DFT results

Compound	Symmetry	Case	Functional	Remark	Result	expt.
HfNbO4	P-4m2	lanthanum-on-hafnium substitution (LaHf), substituted fraction x = 1/4	DFT-PBE	-	density of electronic states g(E) within roughly 0.4 eV on either side of the Fermi level 0.225 states/eV per atom	-
Si2CGe	R3m	-	DFT (LDA)	-	density of electronic states g(E) within roughly 0.4 eV on either side of the Fermi level 0.267 states/eV per atom	-
InAlO3	R32	-	DFT-PBEsol	-	Hill shear modulus 90.13 GPa; modulus of elasticity (Hill average) 235.2 GPa; second-order elastic constant C11 355.2 GPa; second-order elastic constant C12 169.9 GPa; second-order elastic constant C13 121.2 GPa; second-order elastic constant C33 293.6 GPa	-
M-yttrium niobate	-	-	HSE06@PBE	-	calculated VBM–CBM gap 5.64 eV	optical gap 4.4 eV (luminescence excitation spectrum)
scrutinyite-type tin dioxide(100)	-	7.2 Å thick layer	HSE06@PBE	-	ionization potential 9.31 eV	SnO2 (P42/mnm): ionisation energy 8.6 eV
tin diselenide (SnSe2)	Fd-3m	(001) surface plane, 11.1 Å thick layer	DFT (r2SCAN)	doubtful: it includes the strain energy of another functional's geometry	surface energy per unit area 0.30 J m-2	-
K2Sb2HfS6(10-10)	P-3	5.9 Å thick layer	DFT-PBE	doubtful: it includes the strain energy of another functional's geometry	surface energy per unit area 0.41 J m-2	-
Ga2BSb3	Cc	-	DFT (r2SCAN)	doubtful: it includes the strain energy of another functional's geometry	formation energy per atom 0.03 eV atom⁻¹	-
Co3PdSi4	R3	neutral Co-on-Pd antisite, 32-atom cell, from the pure elements	DFT-PBE	doubtful: it includes the strain energy of another functional's geometry	formation energy E_f -1.30 eV	-
TiSnSSe3	Pm	freestanding sheet, thickness of 2 layers	rev-vdW-DF2	-	density of electronic states g(E) within roughly 0.2 eV on either side of the Fermi level 0.209 states/eV per atom	-
rhombohedral graphite (carbon)	R-3m	freestanding sheet, thickness of 2 layers	LDA (VWN)	doubtful: it includes the strain energy of another functional's geometry	energy of cleavage 0.16 J m-2	-
zinc-blende indium arsenide	F-43m	-	CHGNet 0.3.0 (machine-learned potential)	-	mean atomic volume 29.6 Å³/atom	volume 27.79 Å³/atom (diffraction)